Simulation summary

Li4BiNiO6 (C2) was studied in r2SCAN+U, where its energy of formation equals -1.7 eV/atom.
monoclinic Ag1 Al2 Zn1 (C2/m) was studied in DFT-r2SCAN, where its field gradient Vzz (Ag) equals -5.07 ×10²¹ V/m², its field gradient's asymmetry (Ag) equals 0.14, its field gradient Vzz (Zn) equals -3.71 ×10²¹ V/m², its field gradient's asymmetry (Zn) equals 0.14, its quadrupole coupling size (Zn) equals 10.9 MHz and its highest NQR line (Zn) equals 3.27 MHz.
ZrTi5Zn4 (P4/mmm) was studied in DFT-r2SCAN, where its absorption of a small sphere in water (400 to 700 nm) equals 17 μm²/μm³ and its absorption of a small sphere in water (700 to 1350 nm) equals 4.5 μm²/μm³.
Within DFT-r2SCAN, orthorhombic B6 Ta1 V4 (Cmmm) is found to have a nearest neighbours (B–B) of 1.78 Å, a nearest neighbours (V–B) of 2.23 Å and a nearest neighbours (Ta–B) of 2.35 Å.
La2Pd2In (P4/mbm) was studied in DFT-r2SCAN, where its states at the Fermi level per eV per atom of its element (La 5d) equals 0.72, its states at the Fermi level per eV per atom of its element (La 4f) equals 0.10, its states at the Fermi level per eV per atom of its element (Pd 4d) equals 0.12, its states at the Fermi level per eV per atom of its element (In 5s) equals 0.045 and its states at the Fermi level per eV per atom of its element (In 5p) equals 0.71.
Within r2SCAN+rVV10, rhombohedral As5 In1 Sn4 (R3m) is found to have a field gradient Vzz (In) of -4.49 ×10²¹ V/m², a field gradient's asymmetry (In) of 0.00, a quadrupole coupling size (In) of 83.8 MHz and a highest NQR line (In) of 14.0 MHz.
Within DFT-r2SCAN, monoclinic Au4 Ge4 La3 (C2/m) is found to have an interband ε2 (0.5 eV) of 51, an interband ε2 (0.75 eV) of 35, an interband ε2 (1 eV) of 28, an interband ε2 (1.25 eV) of 24, an interband ε2 (1.5 eV) of 17 and an interband ε2 (2 eV) of 17.
Within r2SCAN+U, cubic K2 O6 Ta1 U1 (Fm3̄m) is found to have a mean Bader charge (K) of 0.84 e, a mean Bader charge (U) of 2.86 e, a mean Bader charge (Ta) of 3.04 e and a mean Bader charge (O) of -1.26 e.
Within r2SCAN+rVV10, rhombohedral P1 S2 Ti2 (R3̄m) is found to have a reflectance (450 nm) of 37 %, a reflectance (550 nm) of 35 %, a reflectance (633 nm) of 39 % and a reflectance (650 nm) of 39 %.
Within DFT-r2SCAN, tetragonal Al2 Hf1 Nb1 (P4/mmm) is found to have an electrons per atom (filled shells, Hf 5d) of 3.2, a band centre from the Fermi level (filled shells, Hf 5d) of -2.15 eV, an electrons per atom (filled shells, Nb 4d) of 4.4, a band centre from the Fermi level (filled shells, Nb 4d) of -2.01 eV, an electrons per atom (filled shells, Al 3p) of 2.2 and a band centre from the Fermi level (filled shells, Al 3p) of -3.13 eV.
monoclinic Ag3 Br2 Cl6 Ta1 (C2/m) was studied in r2SCAN+rVV10, where its mean electron mass equals 2.40 m_e.
Within DFT-r2SCAN, tin-119 Mössbauer spectra of orthorhombic Pr2 S5 Sn1 (Pbam) is found to have an isomer shift against CaSnO3 or SnO2 (Sn) of 1.23 mm/s, a quadrupole splitting (Sn) of -0.31 mm/s, a field gradient Vzz (Sn) of 3.70 ×10²¹ V/m² and a field gradient's asymmetry (Sn) of 0.20.
Within DFT-r2SCAN, orthorhombic Al2 Ba2 Zn1 (Immm) is found to have a net moment of 0.1 μB/atom.
monoclinic Ba1 Br4 Hg1 Mn1 (P2₁/m) was studied in r2SCAN+U+rVV10 shifted to the HSE06 gap, where its onset of direct absorption at 1 per μm equals 3.91 eV, its computed onset above band gap equals 0.10 eV, its onset of direct absorption at 10 per μm equals 4.02 eV, its direct absorption at 589 nm equals 0.00 per μm and its efficiency of an ideal solar cell 0.5 μm thick by direct absorption equals 0.1 %.
Within r2SCAN+rVV10 shifted to the HSE06 gap, C10H8N2O2 (Pc) is found to have a refractive index at 589 nm (at 29° from a) of 1.56, a refractive index at 589 nm (along b) of 1.95 and a refractive index at 589 nm (at 17° from c) of 2.16.
Within DFT-r2SCAN, tetragonal O2 Pu1 Te1 Y1 (I4mm) is found to have a mean electron mass of 2.50 m_e.
tetragonal Hf1 Pt2 Rh1 (P4/mmm) was studied in DFT-r2SCAN, where its nearest neighbours (Hf–Rh) equals 2.79 Å and its nearest neighbours (Pt–Pt) equals 2.79 Å.
tetragonal As1 La5 Te4 (I4/mmm) was studied in r2SCAN+rVV10, where its volume equals 33 Å³/atom.
Within DFT-r2SCAN, trigonal Nb2 O6 Sr1 (P3̄1m) is found to have a bulk modulus of 103 GPa.
Within DFT-r2SCAN, La2Ru2Ge2C (C2/m) is found to have a states at the Fermi level of 0.53 per eV per atom.
Within DFT-r2SCAN, hexagonal Ge1 Pd6 Sb2 (P6̄2m) is found to have a colour CIELAB (L*) of 82, a colour CIELAB (a*) of 0.00, a colour CIELAB (b*) of 8 and a colour CIELAB (C*) of 8.
Within DFT-r2SCAN, ZnSn(SO4)2 (R-3) is found to have an energy of formation of -1.5 eV/atom.
orthorhombic Al9 Ir3 Mg2 (Cmcm) was studied in DFT-r2SCAN, where its plasma frequency equals 3.51 eV, its rms Fermi velocity equals 4.90 ×10⁵ m/s, its resistivity times mean free path equals 21.4 ×10⁻¹⁶ Ω m², its lowest plasma frequency equals 2.82 eV, its highest plasma frequency equals 3.94 eV and its resistivity times mean free path along best axis equals 18.7 ×10⁻¹⁶ Ω m².
When Cd3 Mg1 O12 Se4 (P-1) is measured, the volume is 14.72 Å³/atom (298 K, diffraction). Within DFT-r2SCAN, triclinic Cd3 Mg1 O12 Se4 (P1̄) is found to have a volume of 15 Å³/atom.